{"formula": "chalcopyrite AgGaSe₂", "sg": "I-42d", "xc": "r²SCAN+rVV10", "mean atomic volume [Å^3/atom]": 24.5, "experiment": "volume = 24.42 Å³/atom (diffraction)"}
{"formula": "Bi2Te3", "sg": "R-3m", "xc": "vdW-DF-cx", "theoretical energy gap [eV]": 0.15, "experiment": "Bi2Te3 (trigonal, R-3m): band gap = 0.13 eV"}
{"formula": "HV₂", "sg": "P4₂/mnm", "xc": "r²SCAN, for the best-conducting or the mean polarisation", "remark": "above a zero of ε1 at 2.00 eV that is too damped to count", "lowest plasmon energy for the most conductive or the average polarisation [eV]": 7.81}
{"formula": "BiLu₅O₂₁PtSn₅", "sg": "P-3m1", "xc": "r2SCAN", "ρ_calc [g/cm^3]": 8.91, "cohesive energy per atom [eV/atom]": 5.70}
{"formula": "MnP-type PtSi", "xc": "r2SCAN", "ρ_calc [g/cm^3]": 12.29, "energy relative to the most stable decomposition products [meV atom⁻¹]": -33, "cohesive energy per atom [eV/atom]": 5.85, "DOS at EF [per eV per atom]": 0.22, "experiment": "density = 12.394 g/cm³ (MnP type, X-ray density)"}
{"formula": "BeCd₂HgTe₄", "sg": "I-42m", "xc": "full matrix elements in PBEsol, on HSE06's bands", "full-matrix-element hole mobility [cm²/(V s)]": 110}
{"formula": "GdNi₁₄O₁₆", "sg": "P4/mmm", "xc": "r²SCAN+U", "B0 [GPa]": 187}
{"formula": "O₁₂Sm₆Ta", "sg": "R-3", "xc": "r2SCAN", "lowest optical phonon frequency [cm⁻¹]": 99}